Computed values

Calculations on monoclinic Te4As3PS2 (Cm) with r2SCAN+D3(BJ) (remark: doubtful) yield a total (electronic + ionic) dielectric constant of 91.6. Calculations on the (11-20) surface of NiAgAl3 (R3m) (5.7 Å film) with HSE12s yield a calculated energy band gap of 0.00 eV. Calculations on a (11-20)-oriented rhombohedral NiCoIn2Sb2 surface (R3m) (d_slab = 6.5 Å) with r²SCAN yield a surface energy per unit area of 0.85 J/m2. Calculations on the (10-10) surface of CrNi5 (P-62m) (3.7 Å film) with GGA-PBEsol yield an electron work function of 4.69 eV. With r²SCAN, we obtain for trigonal Zn5HgS5Se (P3m1) a calculated largest spacing between adjacent energy levels near the Fermi level of 1.410 eV and a calculated HOMO-LUMO energy gap ΔE_HL of 1.410 eV. With GGA-PBEsol, we obtain for a neutral vacant selenium site (Va_Se) in tetragonal TiFr4Se4 (I-42m) (36-atom host supercell, chemical potentials taken from the elemental phases) a formation energy of 3.57 eV. With r²SCAN, we obtain for trigonal K2FrH3 (P-3m1) (remark: doubtful) an electron band mass of 0.52 m0. With r²SCAN, we obtain for monoclinic Au2Pd2Lu (C2/m) an atomic volume of 17.6 Å³/atom. Calculations on a (101)-oriented tetragonal Ra2TeF2 surface (I4/mmm) (d_slab = 8.5 Å) with HSE yield a surface energy per unit area of 0.43 J/m2. Calculations on Al substituting for Mn in Mg3MnO4 (Cmmm) (1 in 8) with HSE (remark: doubtful: the moment doesn't fit the electron count, so bands are partly filled on this k-mesh) yield a calculated largest spacing between adjacent energy levels near the Fermi level of 3.293 eV, a calculated HOMO-LUMO energy gap ΔE_HL of 0.000 eV, a net spin magnetisation per cell of 5.501 μB and a maximum atom-resolved spin moment of 4.413 μB. Calculations on monoclinic Cu2La2O5 (C2/m) with OFR2 yield a density of states within about 0.2 eV of the Fermi energy of 0.274 states/eV per atom. Calculations on the (100) surface of BaAgGaGe2 (I-4m2) (6.9 Å film) with r²SCAN yield an average nearest-neighbour interatomic distance of 2.771 Å, a slab thickness between the outermost nuclei of 5.056 Å and a separation of the closest pair of atoms of 2.536 Å. With r²SCAN, we obtain for a (100)-oriented tetragonal CaRb2Cl2I2 surface (I4/mmm) (d_slab = 8.0 Å) a surface energy per unit area of 0.22 J/m2. With r²SCAN, we obtain for a neutral indium-on-niobium antisite defect (In_Nb) in tetragonal InNb2 (I4/mmm) (calculated in a cell of 27 atoms) a maximum displacement of a host atom from its unrelaxed position of 0.084 Å. With HISS, we obtain for a (0001)-oriented trigonal Pd2Pt7 surface (P-31m) (d_slab = 20.3 Å) a density of states within about 0.2 eV of the Fermi energy of 1.121 states/eV per atom. With vdW-DF-cx, we obtain for a (101)-oriented tetragonal AuNi2Zr2 surface (P4/mbm) (d_slab = 10.4 Å) a density of states within about 0.2 eV of the Fermi energy of 0.785 states/eV per atom. With HSE, we obtain for a (111) film of TaRh3 (about 11 Å thick, with Pd for the outermost Rh) an electron work function of 5.06 eV. Calculations on gallium replacing silicon (Ga_Si) (site 1 of 3) in trigonal Pt3Ti2ZrSi3 (P3m1) (1/12 substitution) with HSE yield a calculated largest spacing between adjacent energy levels near the Fermi level of 1.619 eV and a calculated HOMO-LUMO energy gap ΔE_HL of 0.000 eV. With r2SCAN+D3(BJ), we obtain for trigonal Zn8Hg4InCd11S24 (P3m1) (remark: doubtful: the moment doesn't fit the electron count, so bands are partly filled on this k-mesh) a maximum atom-resolved spin moment of 0.094 μB. With GW (G₀W₀@r2SCAN), we obtain for the (001) surface of rock-salt KBr (Fm-3m) (13.1 Å film) (remark: doubtful) a calculated energy band gap of 7.47 eV. As measured, bulk KBr (Fm-3m) has a band gap of 7.5 eV. With HSE06+D3, we obtain for a sheet of TiSn3S3Se5 (Pm) (2 layers) a cleavage energy of 0.23 J/m2. Calculations on arsenic replacing phosphorus (As_P) in a sheet of AlNaP2Se6 (12.5% As-doped) with r2SCAN+rVV10 yield a conduction band minimum below the vacuum level of 4.01 eV. Calculations on aluminum replacing magnesium (Al_Mg) in cubic In7Mg (Fm-3m) (1/4 substitution) with r²SCAN (remark: doubtful) yield a density of states within about 0.4 eV of the Fermi energy of 0.500 states/eV per atom. With HSE12s, we obtain for a (111)-oriented cubic PdNa2H6 surface (Fm-3m) (d_slab = 4.2 Å) an ionisation energy of 6.37 eV. With r²SCAN, we obtain for a (010)-oriented triclinic Au3Ge2 surface (P-1) (d_slab = 10.5 Å) a density of states within about 0.2 eV of the Fermi energy of 0.383 states/eV per atom. Calculations on a 2D sheet of 2H-tantalum disulphide (3L) with r2SCAN+D3(BJ) yield an average nearest-neighbour interatomic distance of 2.467 Å, a thickness between the outermost atoms of 15.42 Å and a mean layer spacing of 6.155 Å. Calculations on monoclinic AlGa2PAs2 (C2) with TASK yield a calculated largest spacing between adjacent energy levels near the Fermi level of 2.329 eV and a calculated HOMO-LUMO energy gap ΔE_HL of 2.329 eV. With r2SCAN+SOC, we obtain for the (110) surface of Sc4ZrRu5 (P4/mmm) (4.5 Å film) a calculated energy band gap of 0.00 eV. Calculations on trigonal Ga2InP2As (P3m1) with HSE yield a calculated largest spacing between adjacent energy levels near the Fermi level of 1.495 eV and a calculated HOMO-LUMO energy gap ΔE_HL of 1.495 eV. Calculations on a (110)-oriented orthorhombic NiCoGeSi surface (Pmm2) (d_slab = 4.4 Å) with GGA-PBEsol (remark: doubtful: the cells may differ in a second way, such as a distortion that only some of them made, so their differences needn't come from the stated change) yield a magnetization M of 0.00 μ_B/atom. With HISS, we obtain for a sheet of SnSSe (C2/c) (3 layers) a calculated energy band gap of 2.07 eV. In the lab, SnSSe (alloy, P-3m1) shows a band gap of 1.59 eV (nanostructure, diffuse reflectance). With r2SCAN+D3(BJ)-ATM, we obtain for a (010)-oriented monoclinic PtLa2MgO6 surface (P21/c) (d_slab = 11.3 Å) a surface energy per unit area of 1.78 J/m2.